Computed values

crystal	symmetry	method	remark	calculated energy gap [eV]	lab value
SrThN2 (strontium thorium nitride)	R-3m	HSE06	-	1.9	-
Ta-W-Co compound TaWCo6	P-6m2	PBEsol	-	0.0	-
CaMg2N2	P-3m1	GW (G0W0 from r2SCAN)	-	3.8	band gap 3.2 eV (trigonal P-3m1, powder, 300 K, diffuse reflectance)
ordered Ga0.875Al0.125Sb	F-43m	r2SCAN+rVV10	-	0.6	-
H1 Pr1 S1	P63/mmc	HSE06	4f levels left out	2.9	-
B8 C4 Sc1 Ti3 V4 W4	Amm2	r²SCAN	-	0.0	-
BiMgZnInO6	R3	HSE06	-	2.2	-
Ho-Pt-Al compound Ho3Pt2Al7	R-3m	r²SCAN	4f levels left out	0.0	-
diamond-cubic germanium	Fd-3m	HSE06	-	0.8	-
SrAg2F8 (strontium silver fluoride)	I422	HSE06	-	3.6	-
Zr-W-Re compound Zr2WRe3	P63/mmc	r²SCAN	-	0.0	-
Ta3O (tantalum oxide)	C2/m	r²SCAN	-	0.0	-